Computed values

| formula | space group | case | functional | remark | result | lab value |
|---|---|---|---|---|---|---|
| Ni₅Co₅Fe₂ | C2/m | biaxially strained by -0.5% in the (010) plane | HSE06 | - | net magnetization 1.65 μB/atom | - |
| ordered HgSe₀.₇₅S₀.₂₅ | Cc | - | PET-MAD-S 1.6+D3(BJ) (machine-learned potential) | - | bulk modulus K 22 GPa | - |
| Pd₂AgY₃Si₂Ge | Amm2 | uniaxial strain ∥ [100]: +1% | PBEsol | - | density of states within about 0.2 eV of the Fermi energy 0.581 states/eV per atom; strain energy per atom 0.581 meV atom⁻¹; longitudinal stress in uniaxial tension (+) or compression (−) 0.920 GPa | - |
| AgVF6 | R-3 | - | r2SCAN | - | cell volume per atom 13.7 A^3/atom | - |
| Ga₄InAlAg₂La₂ | Pmm2 | - | PBEsol | without LO-TO splitting | highest optical phonon frequency at Γ 277 cm^-1 | - |
| AISe | P4₂/m | uniaxial strain ∥ [100]: +1% | PBEsol | - | cell volume per atom 32.0 A^3/atom | unstrained AgInSe2 (I-42d): volume 27.00 Å³/atom (diffraction) |
| Hg2SiTe4 | I-42m | - | SG4 | - | cell volume per atom 32.9 A^3/atom | - |
| HgZn₅Te₆ | P1 | - | PBEsol | - | median optical transition energy 2.988 eV | - |
| Al₂Ga₅P₃Sb₄ | R3m | - | r2SCAN | - | E_f -0.31 eV/atom | - |
| Zr₂SiC | P6₃/mmc | - | PBEsol | - | elastic stiffness coefficient c33 287.0 GPa; elastic stiffness coefficient c44 123.4 GPa; Poisson's ratio (Voigt–Reuss–Hill average) 0.239; polycrystalline longitudinal sound velocity 7.149 km s⁻¹; polycrystalline shear wave velocity 4.184 km s⁻¹; elastic Debye temperature θD 550.5 K | - |
| SrBa₃Ge₂O₈ | Amm2 | - | BEEF-vdW | - | CBM effective mass 0.43 m_0 | - |
| Ni2In-type calcium dihydride | P6₃/mmc | P63/mmc starting geometry | HSE06 | - | lattice constant a 3.808 angstrom; unit-cell parameter c 5.349 angstrom; density 2.081 g/cc; ⟨dNN⟩ 2.323 angstrom; shortest Ca nearest-neighbor distance 2.199 angstrom | CaH2 (Pnma): density 1.9 g/cm³ (298 K) |
| ScTiNi | Pnma | - | OFR2 | - | E_f -0.37 eV/atom | - |
| Ti₈C₂N₃ | C2/m | - | PET-OMat-S (machine-learned potential) | without LO-TO splitting | highest optical phonon frequency at Γ 670 cm^-1 | - |
| chalcopyrite ZnSiAs2 | I-42d | -1.2% biaxial strain in the (110) plane | evGW0@r2SCAN | - | theoretical Eg (direct) 1.640 eV | unstrained ZnSiAs2 (chalcopyrite, I-42d): smallest direct gap 2.13 eV (300 K, A transition, pseudodirect material) |
| silicon tetrahydride | C2/c | pressurized to 8 GPa | r2SCAN+D3(BJ) | - | median optical transition energy 8.587 eV | - |
| Al₄YLaCa₂Si₄ | C2/m | - | r2SCAN+SOC | doubtful: it includes the strain energy of another functional's geometry | E_f -0.53 eV/atom | - |
| hexagonal diterbium trioxide | - | biaxially strained by -1% in the (0001) plane | HSE06 | - | highest spin magnetic moment among all atomic sites 5.886 Bohr magnetons | - |
| Zr2HgSn | P4/mmm | - | PET-OMat-S (machine-learned potential) | - | E_f -0.30 eV/atom | - |
| carbon tet | C2/c | - | r2SCAN+D3(BJ) | - | cell volume per atom 25.0 A^3/atom | - |
| PtCo₃Fe | P2₁/m | pressurized to 8 GPa | r2SCAN | - | density of states within about 0.2 eV of the Fermi energy 0.717 states/eV per atom; degree of spin polarisation around EF -57.07 %; highest spin magnetic moment among all atomic sites 3.046 Bohr magnetons | - |
| InRh₂Fe | P4/mmm | - | PET-OMat-S (machine-learned potential) | - | elastic stiffness coefficient c44 87.90 GPa; Poisson's ratio (Voigt–Reuss–Hill average) 0.344 | - |
| CoPt4Zn | P4/mmm | - | rVV10 | - | bulk modulus K 202 GPa | - |
| NiCo₃Zr₂ | R3̄m | - | r2SCAN | - | density 8.613 g/cc; ⟨dNN⟩ 2.556 angstrom; lattice constant a 4.864 angstrom; unit-cell parameter c 11.80 angstrom; mean bond length between the Co site and its 6 nearest neighbours 2.427 angstrom | - |